{"formula": "AgGdO2", "sg": "R-3m", "xc": "DD-RSH-CAM", "maximum atom-resolved spin moment [Bohr magnetons]": 6.985}
{"formula": "SnCrO2", "sg": "P63/mmc", "case": "+1.5% equibiaxial strain in (11-20)", "xc": "LDA", "maximum atom-resolved spin moment [Bohr magnetons]": 3.044}
{"formula": "ZnFeLa2O6", "sg": "R-3", "case": "at a pressure of 20 GPa", "xc": "HSE06", "maximum atom-resolved spin moment [Bohr magnetons]": 1.811}
{"formula": "AlCrCl6", "sg": "R-3", "xc": "LDA", "maximum atom-resolved spin moment [Bohr magnetons]": 2.639}
{"formula": "CoNbSi", "sg": "F-43m", "case": "same cell size and shape as VCoSi", "xc": "r2SCAN", "maximum atom-resolved spin moment [Bohr magnetons]": 0.000}
{"formula": "CeAu2Cd", "sg": "Fm-3m", "xc": "PBEsol+SOC", "maximum atom-resolved spin moment [Bohr magnetons]": 0.048}
{"formula": "rhombohedral LaFeO3", "sg": "R-3c", "experiment": "LaFeO3 (Pnma): ordered moment = 4.65 μB (for Fe, 43 K, neutron powder diffraction)", "xc": "HSE06", "maximum atom-resolved spin moment [Bohr magnetons]": 4.250}
{"formula": "AlFeLa2O6", "sg": "I4/m", "case": "-1.5% equibiaxial strain in (001)", "xc": "r2SCAN+rVV10", "remark": "not the ground state", "maximum atom-resolved spin moment [Bohr magnetons]": 4.019, "elastic strain energy [meV atom⁻¹]": 5.669, "⟨σ∥⟩ (tension positive) [GPa]": -5.452}
{"formula": "BiOsBa2O6", "sg": "R-3", "case": "+0.75% [1-100] uniaxial strain", "xc": "B3LYP", "remark": "not the ground state", "maximum atom-resolved spin moment [Bohr magnetons]": 1.686, "elastic strain energy [meV atom⁻¹]": 0.106, "uniaxial stress (tension positive) [GPa]": 0.697}
{"formula": "Mn2CaP2", "sg": "P-3m1", "case": "+1.5% [0001] uniaxial strain", "experiment": "Mn2CaP2 (P-3m1): ordered moment = 4.2 μB (for Mn, give or take 0.5, at a low temperature, by neutron diffraction, on a single crystal)", "xc": "HISS", "maximum atom-resolved spin moment [Bohr magnetons]": 4.572}
{"formula": "Na3MnH6", "sg": "R-3", "xc": "HSE06", "maximum atom-resolved spin moment [Bohr magnetons]": 1.734}
{"formula": "MnGa2Se4 (manganese gallium selenide)", "sg": "I-4", "case": "-1.2% equibiaxial strain in (001)", "experiment": "unstrained MnGa2Se4 (I-4): ordered moment = 4.8 μB (for Mn, neutron powder diffraction at 4.2 and 3 K)", "xc": "HSE06", "maximum atom-resolved spin moment [Bohr magnetons]": 4.543, "elastic strain energy [meV atom⁻¹]": 1.016, "⟨σ∥⟩ (tension positive) [GPa]": -0.541}
{"formula": "Ni2GeO4", "sg": "Fd-3m", "case": "at 16 GPa", "experiment": "Ni2GeO4 (cubic, Fd-3m) at ambient pressure: ordered moment = 2.2 μB (for Ni, 4.2 K)", "xc": "MS-B86bl", "maximum atom-resolved spin moment [Bohr magnetons]": 1.640}
{"formula": "AuCuBaF6", "sg": "C2", "xc": "PBEsol+SOC", "remark": "doubtful: the run may have ended in a false, metastable or unconverged electronic or spin state", "maximum atom-resolved spin moment [Bohr magnetons]": 0.001}
{"formula": "orthorhombic copper germanate", "xc": "PBEsol+SOC", "remark": "not the ground state", "maximum atom-resolved spin moment [Bohr magnetons]": 0.613, "maximum on-site orbital magnetic moment (absolute value) [Bohr magnetons]": 0.057}
{"formula": "CoSrF6", "sg": "R-3m", "case": "+2.25% [1-100] uniaxial strain", "xc": "LDA+U", "maximum atom-resolved spin moment [Bohr magnetons]": 3.467}